First-principles data

[vdW-DF-cx] double perovskite Ba2CoMoO6 (remark: not the ground state): D(E) averaged from about 0.2 eV below to about 0.2 eV above EF = 0.466 states/eV per atom, degree of spin polarisation around EF = -99.83 %, maximum local spin moment = 2.598 μ_B; vs experiment: ordered moment 2 μB (for Co, 4 K, neutron diffraction)
[LDA (VWN)] PtPd3Ni2Si3 in Amm2, +2% [100] uniaxial strain: D(E) averaged from about 0.2 eV below to about 0.2 eV above EF = 0.227 states/eV per atom
[GGA-PBEsol] LaYCu2Sb4 in P4mm, +2.4% [100] uniaxial strain: D(E) averaged from about 0.2 eV below to about 0.2 eV above EF = 0.326 states/eV per atom, ΔE vs. the undeformed cell = 3.552 meV per atom, σ_uniaxial (tensile > 0) = 1.912 GPa
[r²SCAN] Sb2S3 in Immm: D(E) averaged from about 0.2 eV below to about 0.2 eV above EF = 0.533 states/eV per atom
[rev-vdW-DF2] TiTa2NbC4 in R3m: D(E) averaged from about 0.2 eV below to about 0.2 eV above EF = 0.311 states/eV per atom
[GGA-PBE] HfTiTe4 in P-3m1: D(E) averaged from about 0.2 eV below to about 0.2 eV above EF = 0.382 states/eV per atom
[GGA-PBE] BiPb2TaO6 in P4/mmm, pressurized to 12 GPa: D(E) averaged from about 0.2 eV below to about 0.2 eV above EF = 0.212 states/eV per atom
[revTPSS] Ag3Al in I4/mmm, with the lattice vectors of Hg3Al: D(E) averaged from about 0.2 eV below to about 0.2 eV above EF = 0.299 states/eV per atom, ⟨vF⟩ = 8.898 10⁵ m/s